InAlSe₃ in No. 161, in the InAlS₃ lattice; HSE06; calculated minimum direct band gap: 2.525 eV
LiTlS in No. 156, under +2.25% shear between [0001] and [11̄00]; r²SCAN+D4; calculated minimum direct band gap: 2.358 eV
Ga₃PSb₂ in No. 44; PBE0-1/3+SOC; calculated minimum direct band gap: 1.946 eV
Sr₂OIBr in No. 46, (100) biaxial strain, ε = +1.5%; HSE06; calculated minimum direct band gap: 4.604 eV; strain energy: 1.608 meV atom⁻¹; mean in-plane stress σ_∥ (positive = tensile): 0.550 GPa
Cs2AuAs in Cmcm, at 8 GPa; HSE06; calculated minimum direct band gap: 1.221 eV
RbSrSb in No. 129; WC+SOC; calculated minimum direct band gap: 1.009 eV
GaO in No. 44, [010] axis strained by +1%, remaining dimensions unchanged; revPBE0; calculated minimum direct band gap: 3.521 eV
4H-ZnS in P63mc, -2.4% uniaxial strain along [11-20]; HSE06; calculated minimum direct band gap: 3.361 eV [observed: unstrained ZnS (4H, P63mc): band gap 3.85 eV]
Ra₄BiP₃H₄ in No. 160; HSE06; calculated minimum direct band gap: 1.269 eV; harmonic average of the effective mass of holes over crystal directions: 0.279 m_e
Ru₄GeSi₃ in No. 146; BEEF-vdW; calculated minimum direct band gap: 0.284 eV
Hf₃ZrO₈ in No. 10; HSE12; calculated minimum direct band gap: 5.919 eV
GaAl₂N₃ in No. 186, at 4 GPa; HSE06; calculated minimum direct band gap: 4.738 eV [observed: GaAl2N3 (alloy, P63mc): band gap 4.87 eV (film, optical transmittance and reflectance)]
Pb3PtS7Te in R3m; HSE06; calculated minimum direct band gap: 0.995 eV
BaSe₂Te in No. 9; DD-PBE0+SOC; calculated minimum direct band gap: 2.288 eV
SrPbO₃ in No. 148; r²SCAN+rVV10; calculated minimum direct band gap: 2.178 eV [observed: SrPbO3 (Pnma): band gap 1.76 eV (optical)]
SnGe₃Se₂Te₂ in No. 160; r2SCAN; calculated minimum direct band gap: 0.593 eV
CuHg₂InTe₄ in No. 8; HISS; calculated minimum direct band gap: 0.772 eV
GaAl3N4 in Amm2, +2% uniaxial strain along [100], other dimensions held; GW (G0W0 from HSE06); calculated minimum direct band gap: 4.892 eV [observed: GaAl3N4 (alloy, P63mc): band gap 5.2 eV (film, doped, 295 K, photoluminescence)]
In4GaAs5 in I-4; r2SCAN; calculated minimum direct band gap: 0.214 eV [observed: In0.8Ga0.2As (alloy, zinc blende, F-43m): band gap 0.51 eV (film, 300 K, photoluminescence)]
Sc₂AlGaN₄ in No. 12; HSE06; calculated minimum direct band gap: 2.813 eV
Cd2OS in Cm; evGW0@r²SCAN; calculated minimum direct band gap: 1.093 eV
MgHfN₂ in No. 141, ε_[100] = +3.6%, uniaxial; HSE06; calculated minimum direct band gap: 1.725 eV
HgMoO4 in C2/c, -2.4% biaxial strain in the (100) plane; DD-RSH-CAM; calculated minimum direct band gap: 4.639 eV
Ca₂In₃GaTe₈ in No. 6, (010) biaxial strain, ε = +3.6%; evGW0@r²SCAN; calculated minimum direct band gap: 2.080 eV